Computed values

Calculations on the (31-1) facet of TaNbC2 [C2/m] with r²SCAN yield a work function φ of 3.59 eV. Calculations on Cu5FeO8 [F-43m] with r2SCAN+U yield a mean atomic volume of 10.1 Å3/atom. Experimentally, CdUO4 (Cmmm) has a volume of 14.09 Å³/atom (diffraction). Calculations on α-CdUO4 with HSE06 yield a mean atomic volume of 12.5 Å3/atom. With r2SCANh, we obtain for AlTa2O6 [P21/c] a mean atomic volume of 10.7 Å3/atom.